DFT results

orthorhombic SbAsSe<sub>3</sub> (space group Pnma, no. 62); r2SCANh; E<sub>f</sub> -0.18 eV atom⁻¹
orthorhombic V<sub>6</sub>Cr<sub>5</sub>Al intermetallic (space group Immm, no. 71); r2SCAN; E<sub>f</sub> -0.03 eV atom⁻¹
cubic strontium germanide (Sr<sub>2</sub>Ge) (space group Fm-3m, no. 225); r2SCAN; E<sub>f</sub> -0.64 eV atom⁻¹
rhombohedral calcium hafnium oxide (CaHfO<sub>3</sub>) (space group R3c, no. 161); r2SCAN; E<sub>f</sub> -3.64 eV atom⁻¹; vs measured: CaHfO3 (Pnma): formation enthalpy -433 kcal/mol (298 K)
monoclinic strontium niobium oxide (Sr<sub>4</sub>Nb<sub>2</sub>O<sub>9</sub>) (space group P2<sub>1</sub>/c, no. 14); HSEsol; E<sub>f</sub> -3.08 eV atom⁻¹
monoclinic cesium copper sulfide (CsCuS<sub>3</sub>) (space group C2/c, no. 15); r2SCAN+rVV10; E<sub>f</sub> -0.61 eV atom⁻¹
orthorhombic calcium osmium silicide (CaOsSi<sub>2</sub>) (space group Cmcm, no. 63); r2SCAN; E<sub>f</sub> -0.46 eV atom⁻¹
C15 Ni<sub>2</sub>Yb; r2SCAN; E<sub>f</sub> -0.32 eV atom⁻¹; vs measured: formation enthalpy -96.01 kJ/mol, or -0.3317 eV/atom (Knudsen effusion vapour pressures)
orthorhombic SrAg intermetallic (space group Cmcm, no. 63); r2SCAN; E<sub>f</sub> -0.29 eV atom⁻¹
trigonal HfTiAl intermetallic (space group P-3m1, no. 164); r2SCAN; E<sub>f</sub> -0.29 eV atom⁻¹
orthorhombic ScPd<sub>2</sub> intermetallic (space group Fddd, no. 70); r2SCAN; E<sub>f</sub> -0.86 eV atom⁻¹
rhombohedral aluminum sulfide (Al<sub>2</sub>S<sub>3</sub>) (space group R-3c, no. 167); r2SCAN; E<sub>f</sub> -1.21 eV atom⁻¹; vs measured: Al2S3 (P61): formation enthalpy -724 kJ/mol (single crystal, 298 K)
cubic copper oxide (Cu<sub>2</sub>O) (space group Pn-3m, no. 224); r2SCAN; E<sub>f</sub> -0.49 eV atom⁻¹; vs measured: formation enthalpy -170 kJ/mol (298 K)
rhombohedral La<sub>2</sub>Pd<sub>15</sub>Cd<sub>2</sub> intermetallic (space group R-3m, no. 166); r2SCAN; E<sub>f</sub> -0.45 eV atom⁻¹
orthorhombic palladium germanide (Pd<sub>3</sub>Ge<sub>2</sub>) (space group Cmcm, no. 63); r2SCAN+rVV10; E<sub>f</sub> -0.45 eV atom⁻¹
monoclinic Al<sub>4</sub>GeO<sub>8</sub> (space group C2/m, no. 12); PBE0; E<sub>f</sub> -2.83 eV atom⁻¹